Calculated properties

- cubic Cr3Ir (Pm-3n): vdW-DF3-opt2 site-resolved spin magnetic moment of Cr 0.76 μ_B
- monoclinic chromium trichloride: r2SCANh site-resolved spin magnetic moment of Cr 2.74 μ_B; vs measured: CrCl3 (R-3): ordered moment 2.86 μB (single crystal, for Cr, 5.5 K, single-crystal neutron diffraction)
- CrBr3 (R-3): vdW-DF-cx site-resolved spin magnetic moment of Cr 2.80 μ_B; vs measured: ordered moment 2.83 μB (rhombohedral BiI3 type, for Cr, polarized neutron diffraction)